Simulation summary

SrIr₂In₂ [No. 139] was studied in DFT-PBEsol, where its calculated electronic band gap equals 0.00 eV. Cd₂ZrO₄ [No. 74] (at the lattice parameters of Mg₂ZrO₄) was studied in DFT-HSE06, where its calculated Eg^dir equals 4.006 eV. Nb₈Sn [No. 69] was studied in DFT-PBEsol, where its DOS within ~0.2 eV of EF equals 1.039 states/eV per atom, its Voigt–Reuss–Hill shear modulus equals 54.48 GPa, its Hill Young's modulus EH equals 148.3 GPa, its Poisson's ratio from the Hill-averaged bulk and shear moduli equals 0.361, its vL (polycrystal) equals 5.306 km s⁻¹ and its speed of sound (shear waves, polycrystal) equals 2.475 km s⁻¹. D03 Fe3Ga [Fm-3m] (+4.5% shear strain between [001] and [110]) was studied in DFT-r2SCAN, where its DOS within ~0.2 eV of EF equals 0.771 states/eV per atom, its mean carrier speed at the Fermi energy equals 3.309 10⁵ m/s, its spin polarization near the Fermi level equals -57.05 %, its highest spin magnetic moment among all atomic sites equals 2.702 μB, its strain energy equals 3.803 meV/atom and its shear stress equals 3.325 GPa. As measured, unstrained Fe3Ga (Fm-3m) has an ordered moment of 1.7 μB (for Fe). wurtzite gallium mononitride [No. 186] was studied in DFT-HSE06, where its calculated electronic band gap equals 3.20 eV. Experiment gives GaN (P63mc) a band gap of 3.42 eV (wurtzite). Within DFT-r2SCAN, BeAg2SiTe4 [I-4] is found to have a me* of 0.31 mₑ. Within PET-MAD-S 1.6 (machine-learned potential), ordered In₀.₄Al₀.₆P [No. 119] (pressurized to 3 GPa) is found to have a lowest optical phonon frequency at Γ (imaginary shown as negative) of 58.68 1/cm. LaAg2Al2 [I4/mmm] (+2% uniaxial strain along [110]) was studied in DFT-HSE06, where its mean atomic volume equals 21.8 Å³/atom. Y₂Pt₃PdZn₂ [No. 156] was studied in PET-OMAD-S (machine-learned potential), where its compression modulus equals 124 GPa. Within PET-OMAD-S (machine-learned potential), ordered Ti₂Si₀.₅Sn₀.₅ [No. 12] is found to have a formation energy per atom of -0.44 eV atom⁻¹. Within DFT-r2SCAN, Ga2Al3P4As [Imm2] (at 2 GPa) is found to have a calculated electronic band gap of 1.79 eV. Ba₄Pt₂ZnCuSb₄ [No. 44] (-1% [001] uniaxial strain) was studied in DFT-HSE06, where its DOS within ~0.4 eV of EF equals 0.135 states/eV per atom, its strain energy equals 0.781 meV/atom and its uniaxial tensile stress (negative in compression) equals -0.914 GPa. β-wolfram was studied in DFT-HSE06, where its lowest optical phonon frequency at Γ (imaginary shown as negative) equals 99.78 1/cm. CaNbB₄ [No. 191] was studied in WC, where its DOS within ~0.2 eV of EF equals 0.321 states/eV per atom. Fe₄CoNi [No. 10] was studied in DFT-HSE06, where its mean atomic volume equals 12.1 Å³/atom. NiAgAl₂ [No. 160] was studied in r2SCAN+rVV10, where its mean atomic volume equals 14.5 Å³/atom. ordered GaP₀.₅As₀.₂₅Sb₀.₂₅ [No. 156] was studied in DFT-r2SCAN, where its mean atomic volume equals 22.9 Å³/atom. Within DFT-r2SCAN, La₂Y₂O₄TeSe [No. 38] ((001) biaxial strain, ε = -1%) is found to have a mean atomic volume of 19.8 Å³/atom. Within DFT-PBEsol, ZrRuS [F-43m] is found to have a compression modulus of 167 GPa. CdS [R3m] was studied in DFT-PBEsol (remark: doubtful), where its static dielectric constant κ equals 9.7. When CdS (P63mc) is measured, the static permittivity is 9.53 (300 K, for longitudinal acoustic mode). Within DFT-PBEsol, MnNiPdSe6 [P312] (remark: not the ground state) is found to have a DOS within ~0.2 eV of EF of 0.375 states/eV per atom, a spin polarization near the Fermi level of 12.71 % and a highest spin magnetic moment among all atomic sites of 3.262 μB. Within DFT-r2SCAN, ordered Mg₀.₂₅Cd₀.₇₅Se₀.₂₅Te₀.₇₅ [No. 8] is found to have an avg. distance from Cd to its 4 NNs of 2.790 Å. SrAg3Al2 [P6/mmm] was studied in DFT-PBEsol, where its highest phonon frequency at q = 0 for the cell used in the calculation equals 294.1 1/cm. Within DFT-PBEsol, Pt₂Pd₃ [No. 139] ((110) biaxial strain, ε = +0.5%) (remark: without LO-TO splitting) is found to have a top zone-centre optical mode of 210 1/cm.